r²SCAN+D3(BJ)-ATM gives AlVO4 (F-43m) (remark: doubtful) a directionally averaged hole effective mass (harmonic mean) of 1.815 m_0.
PET-OMAD-S (machine-learned potential) gives CdZn2S3 (I-4m2) a bulk modulus B of 70 GPa.
HSE06 predicts that NbPt (Pmma) (+5.4% shear strain between [010] and [001]) (remark: without LO-TO splitting) has a top zone-centre optical mode of 210 cm⁻¹.
CHGNet 0.3.0 (machine-learned potential) predicts that TiTe2 (Fd-3m) has a wavenumber of the lowest-lying optical phonon at the Brillouin zone centre (negative if imaginary) of -50.70 cm⁻¹.
PET-OMAD-S (machine-learned potential) predicts that NbPtGa (F-43m) (-1% uniaxial strain parallel to [001]) has a strain energy per atom of 0.711 meV/atom and a uniaxial stress (+ tensile, − compressive) of -1.294 GPa.
PBEsol predicts that NaSrAlH6 (F-43m) (under +4.5% shear between [001] and [110]) has a static relative permittivity of 11.7.
r²SCAN gives Ag2InGaO4 (R-3m) (SL with (m, n) = (1, 1)) a ΔHf of -1.28 eV/atom.
PBEsol predicts that HfZr2Rh (P4/mmm) has an elastic tensor component C13 of 103.5 GPa, an elastic tensor component C33 of 168.3 GPa, an elastic tensor component C44 of 63.20 GPa, a Hill-averaged Poisson ratio of 0.333, a longitudinal wave velocity of the polycrystalline aggregate of 4.465 km s⁻¹ and a transverse elastic wave velocity in the polycrystal of 2.232 km s⁻¹.
LDA predicts that Y2AlC (R-3m) has a ΔHf of -0.28 eV/atom.
PET-OMat-S (machine-learned potential) gives LaY2Fe3Si6 (C2/m) a bulk modulus B of 111 GPa.
r²SCAN+D3(BJ)-ATM+SOC predicts that Au3AgZn4 (R-3m) has a density of electronic states g(E) within roughly 0.2 eV on either side of the Fermi level of 0.234 states/eV per atom.
rev-vdW-DF2 predicts that Zr5VAu2 (P-4m2) (remark: not the ground state) has a magnetic moment of 0.12 μB/atom.
PBEsol gives Cs2Ag2ZrS3Se (P1) (remark: doubtful) a directionally averaged hole effective mass (harmonic mean) of 0.859 m_0.
vdW-DF2 gives TiHfPtSe6 (P312) a wavenumber of the lowest-lying optical phonon at the Brillouin zone centre (negative if imaginary) of -29.60 cm⁻¹.
Experimentally, TiAl3 (I4/mmm) has a formation enthalpy of -34 kcal/mol. rev-vdW-DF2 predicts that D022 TiAl3 (I4/mmm) (remark: doubtful: it includes the strain energy of another functional's geometry) has a ΔHf of -0.41 eV/atom.
PET-MAD-S 1.6 (machine-learned potential) gives Fr4ZnP2 (R-3m) a cell volume per atom of 43.9 Å³ per atom.
r²SCAN gives HfZr2Pt3In3 (Amm2) a ΔHf of -0.90 eV/atom.
PBEsol on HSE06 bands + SOC predicts that AlB2N3 (I-4m2) (+2.25% (110) biaxial strain) has a directionally averaged electron mobility at room temperature of 626.7 cm²/Vs, a directionally averaged electron mobility in the plane of the applied strain at room temperature of 733.0 cm²/Vs, an electron mobility μ⊥ (perpendicular to the strained plane, T = 300 K) of 414.2 cm²/Vs, a hole mobility at room temperature averaged over x, y and z of 145.9 cm²/Vs, a hole mobility at room temperature averaged over directions in the strained plane of 123.3 cm²/Vs and a p-type carrier mobility at room temperature, perpendicular to the plane of applied strain of 191.0 cm²/Vs.
r²SCAN gives LaCdSi (Cmcm) a theoretical bandgap energy of 0.00 eV.
PBEsol predicts that MgIn2GeN4 (Pm) has an elastic-constant Debye temperature TD of 450.7 K.
GW (G0W0@HSE06) gives KBe4As3 (P4/mmm) a theoretical smallest valence-to-conduction band gap at the same k-point of 1.766 eV.
optB88-vdW gives WVSiN (Pmm2) a density of electronic states g(E) within roughly 0.2 eV on either side of the Fermi level of 0.569 states/eV per atom and an average Fermi velocity of 2.656 10⁵ m/s.
SevenNet-l3i5 (machine-learned potential) gives GaGe2Sb (I-42d) a wavenumber of the lowest-lying optical phonon at the Brillouin zone centre (negative if imaginary) of 53.94 cm⁻¹.
Experimentally, NbSi2 (P6222) has a formation enthalpy of -161 kJ/mol, or -0.557 eV per atom (give or take 0.017, at 298 K). RPA@r²SCAN predicts that C40 NbSi2 has a ΔHf of -0.51 eV/atom.